Computed values

cubic Nb₆RuPd (111) in No. 200; r2SCAN; surface energy: 2.6 J/m2
cubic WAl in No. 227; r2SCAN; calculated band gap: 0.0 eV
tetragonal Sr₃Ni₂O₆ (101) in No. 139; r2SCAN; work function: 4.5 eV
tetragonal Ca₂Ti₂O₅Cl₂ in No. 139; r2SCAN+rVV10; volume: 15 Å³/atom
orthorhombic Cs₃TaO₄ in No. 62; HSE06; calculated band gap: 5.2 eV
double perovskite Ba₂ZnOsO₆; r2SCAN; density: 7.85 g/cm³; energy above competing phases: -14 meV/atom; cohesive energy: 5.22 eV/atom; states at Fermi level: 0.54 per eV per atom
rhombohedral ScSbTe₃ in No. 160; HSE06; calculated least direct gap: 1.01 eV; calculated band gap with spin-orbit coupling: 0.41 eV
cubic La₃InBr₃ in No. 221; r2SCAN+rVV10; density: 5.30 g/cm³; energy above competing phases: 21 meV/atom; cohesive energy: 4.37 eV/atom; states at Fermi level: 0.24 per eV per atom
tetragonal Ti₂Ni₂In in No. 136; r2SCAN; shear modulus: 64 GPa; Young's modulus: 169 GPa
hexagonal Co₂P in No. 174; r2SCAN; density: 7.77 g/cm³; energy above competing phases: 59 meV/atom; cohesive energy: 4.68 eV/atom; states at Fermi level: 0.16 per eV per atom; vs observed: Co2P (Pnma): density 7.55 g/cm³ (X-ray)
CrB-type SrGe; r2SCAN; density: 4.62 g/cm³; energy above competing phases: -47 meV/atom; cohesive energy: 3.56 eV/atom; states at Fermi level: 0.26 per eV per atom
cubic Al₂₇AsP₂₆ in No. 216; B3LYP; energy of formation: -1.0 eV/atom
hexagonal Sr₂Mg₁₂Pd₇ in No. 174; r2SCAN+rVV10; shear modulus: 23 GPa; Young's modulus: 62 GPa
tetragonal Hf₂Pd₂In in No. 127; r2SCAN; net moment: 0.0 μB/atom
rhombohedral Ag₃Sb₄Te₈ in No. 166, elements: metals; r2SCAN+rVV10; energy of the cheapest swap of two unlike atoms: 0.58 eV
rhombohedral Sb₂Te₃; HSE06 (remark: without spin-orbit coupling); calculated band gap: 0.4 eV; vs observed: band gap 0.3 eV (tetradymite, 298 K)
triclinic Bi₈BeIr₇O₃₂ in No. 1; r2SCANh; density: 9.73 g/cm³; energy above competing phases: 70 meV/atom
CuNi2Te4 in Fd-3m; HSE06; calculated band gap: 0.0 eV
Sc2Zn3Ga3 in Pmmm, interstitial F; r2SCAN (remark: with the framework broken); binding energy of one added F atom: 2.82 eV
tetragonal Sr₃AlO₄F (112) in No. 140; r2SCAN; surface energy: 1.0 J/m2
alpha-Pt₂Si, isolated Ge impurity; r2SCAN; heat of solution of Ge on Si's site: -0.81 eV; heat of solution of Ge on Si's site at saturation: 0.05 eV; change of volume by one atom of Ge on Si's site: 3.4 Å³; binding energy of Ge on Si's site with a vacancy: -0.01 eV
Na2Ni7O14 in P-1; r2SCAN+U; calculated band gap: 0.7 eV
Ti3Pd in Pm-3n; r2SCAN; energy of formation: -0.3 eV/atom
L21 Co₂TiSn; r2SCAN; energy of formation: -0.4 eV/atom; vs observed: formation enthalpy -154 kJ/mol (powder, 298 K, high-temperature direct synthesis calorimetry)
tetragonal Zr₅Ge₄ (001) in No. 92; r2SCAN; surface energy: 1.8 J/m2
orthorhombic Sr₃NiZn₂ in No. 62; r2SCAN+rVV10; energy of formation: -0.1 eV/atom
rhombohedral Ba₃W₂O₉ (011̄2) in No. 167; band alignment (HSE06, as a correction to r2SCAN); barrier for electrons from GaN by HSE06: 1.21 eV; barrier for holes from GaN by HSE06: 0.72 eV; limiting barrier from GaN by HSE06 at the most stable face: 0.72 eV
V3MoO6 in R3; r2SCANh; calculated band gap: 1.1 eV
Rb3As in P63/mmc, (10-10) surface; RPBE (remark: on (10−10), next to As and Rb); barrier to splitting gaseous N2 in RPBE: 3.71 eV; energy of N2's fragments side by side in RPBE: 1.74 eV; transition-state energy for splitting N2 in RPBE: 3.711 eV
monoclinic Ca₂Hf₃O₈ (311̄) in No. 12; r2SCAN; surface energy: 1.0 J/m2
brunogeierite (Fe₂GeO₄), ion: H, by: interstitial, directions: 1; a learned potential (on structures that it relaxed and DFT didn't); migration barrier for interstitial H along the easiest path, by a learned potential: 0.141 eV
KLi2PTe4 in I-42m; DD-r2SCANH with spin-orbit coupling; calculated band gap: 1.1 eV